First-principles data

Sn3TeS3Se2 [Cm]
functional: rVV10
bulk modulus B: 34 GPa

In3As2 [P-3m1]
functional: LDA (VWN)
DOS near EF (about ±0.2 eV): 0.344 states/eV per atom

A15 V3Ge [Pm-3n], -0.5% uniaxial strain along [001]
functional: DFT-PBEsol
DOS near EF (about ±0.2 eV): 1.540 states/eV per atom
E_strain: -0.164 meV atom⁻¹
uniaxial stress (tension positive): -0.254 GPa

Ba2Te2SeS [P1], -1.2% biaxial strain in the (001) plane
functional: TASK
calculated Eg (direct): 1.390 eV

WRu3Cu2 [P4/mmm]
functional: PET-OMAD-S (machine-learned potential)
ΔEf: 0.29 eV atom⁻¹

Hg3Ga3Te2SeI3 [P31m]
functional: DFT (LDA)
polycrystalline shear modulus in the Voigt-Reuss-Hill approximation: 12.95 GPa
E_Hill: 33.01 GPa
highest zone-center phonon frequency of the computed cell: 261.5 cm-1
Poisson's ratio (Hill): 0.275

scheelite-type lutetium vanadate [I41/a], under 5 GPa
functional: DFT-r2SCAN
remark: without LO-TO splitting
highest phonon wavenumber at q = 0 (without LO–TO splitting): 859 cm-1
expt.: LuVO4 (I41/a) at ambient pressure: highest zone-centre phonon 830 cm⁻¹ (Raman)

MgTiCu4 [F-43m]
functional: optPBE-vdW
bulk modulus B: 112 GPa